Computed values

Measurements on Lu2MgS4 (Fd-3m) find a volume of 23.44 Å³/atom (diffraction).
Task: estimate the r²SCAN+rVV10 result for spinel Lu2MgS4.
Answer: volume 23.2 Å^3/atom

Q: What does DFT (r2SCAN) give for orthorhombic RhRu [Pmma, no. 51]?
A: The volume is 13.6 Å^3/atom.

Task: estimate the r²SCAN+rVV10 result for orthorhombic BeHg2Te3 [Cmc2_1, no. 36].
Answer: volume 29.8 Å^3/atom

In the lab, CaCuSb (P63/mmc) shows a volume of 23.29 Å³/atom (diffraction).
Q: What does DFT (r2SCAN) give for hexagonal CaCuSb [P6_3/mmc, no. 194]?
A: The volume is 23.4 Å^3/atom.

Task: estimate the DFT (r2SCAN) result for orthorhombic MgS4Zr2 [Cmmm, no. 65].
Answer: volume 19.8 Å^3/atom

Q: What does DFT (r2SCAN) give for hexagonal CoEr2Ga3 [P6_3/mmc, no. 194]?
A: The volume is 18.7 Å^3/atom.

Q: What does DFT (r2SCAN) give for tetragonal Al3TaZr4 [I4/mcm, no. 140]?
A: The volume is 19.9 Å^3/atom.

Q: What does DFT (r2SCAN) give for triclinic MoO32Zr15 [P1, no. 1]?
A: The volume is 11.2 Å^3/atom.

Task: estimate the DFT (r2SCAN) result for triclinic N32Sr32TiV7 [P1, no. 1].
Answer: volume 18.6 Å^3/atom

Task: estimate the DFT (r2SCAN) result for Y27MgB53 [P-6m2].
Answer: volume 12.3 Å^3/atom

Task: estimate the r²SCAN+rVV10 result for ScTe3 [Cmcm].
Answer: volume 28.0 Å^3/atom

As measured, LaZn4 (Cmcm) has a volume of 20.01 Å³/atom (296 K, diffraction).
Q: What does DFT (r2SCAN) give for orthorhombic LaZn4 [Cmcm, no. 63]?
A: The volume is 19.1 Å^3/atom.

Task: estimate the DFT (r2SCAN) result for cubic AgGa12Tb4 [Im-3m, no. 229].
Answer: volume 19.0 Å^3/atom

Task: estimate the hybrid DFT (HSE06) result for Rb2TiTeO6 [R3].
Answer: volume 16.0 Å^3/atom

Task: estimate the r²SCAN+U result for monoclinic CdCu8O24Sr15 [C2, no. 5].
Answer: volume 14.3 Å^3/atom

Q: What does r²SCAN+rVV10 give for trigonal K2Pt3Se6Sn [P-3m1, no. 164]?
A: The volume is 26.3 Å^3/atom.

In the lab, ZnSe (F-43m) shows a volume of 22.76 Å³/atom (diffraction).
Q: What does hybrid DFT (HSE06) give for zinc blende ZnSe?
A: The volume is 23.2 Å^3/atom.

Q: What does DFT (r2SCAN) give for hexagonal Hg2KPd3 [P6/mmm, no. 191]?
A: The volume is 21.2 Å^3/atom.

Task: estimate the DFT (r2SCAN) result for orthorhombic Nb2Si6Ti [C222, no. 21].
Answer: volume 14.4 Å^3/atom

Q: What does DFT (r2SCAN) give for Ti2Al [I4/mcm]?
A: The volume is 17.4 Å^3/atom.

Q: What does r²SCAN+rVV10 give for monoclinic As2BaO6 [C2/c, no. 15]?
A: The volume is 14.0 Å^3/atom.

Q: What does DFT (r2SCAN) give for SrPd2Zn9 [I41/amd]?
A: The volume is 16.2 Å^3/atom.

Experimentally, AsNaS2 (P21/c) has a volume of 23.00 Å³/atom (diffraction).
Task: estimate the r²SCAN+rVV10 result for monoclinic AsNaS2 [P2_1/c, no. 14].
Answer: volume 22.7 Å^3/atom

Task: estimate the DFT (r2SCAN) result for monoclinic HoO6TaTi [P2_1/c, no. 14].
Answer: volume 11.6 Å^3/atom

Q: What does DFT (r2SCAN) give for Fe2MnAl [I4/mmm]?
A: The volume is 12.6 Å^3/atom.

Task: estimate the HSEsol result for SrCa7Sc16Se32 [C2/m].
Answer: volume 24.9 Å^3/atom

Q: What does r²SCAN+rVV10 give for tetragonal AgSn3Sr [I4mm, no. 107]?
A: The volume is 27.6 Å^3/atom.

Task: estimate the DFT (r2SCAN) result for triclinic F36PdY11 [P1, no. 1].
Answer: volume 11.5 Å^3/atom

Q: What does DFT (r2SCAN) give for YZr5N6 [C2/m]?
A: The volume is 12.4 Å^3/atom.

Q: What does r²SCAN+rVV10 give for Ag16Hg8CoSn7Se8S24 [Cm]?
A: The volume is 24.6 Å^3/atom.

In the lab, TaC (Fm-3m) shows a volume of 11.04 Å³/atom (diffraction).
Task: estimate the DFT (r2SCAN) result for rock salt tantalum carbide [Fm-3m, no. 225] (non-spin-polarized).
Answer: volume 11.1 Å^3/atom

Q: What does DFT (r2SCAN) give for Ba2Ag7 [R-3m]?
A: The volume is 23.8 Å^3/atom.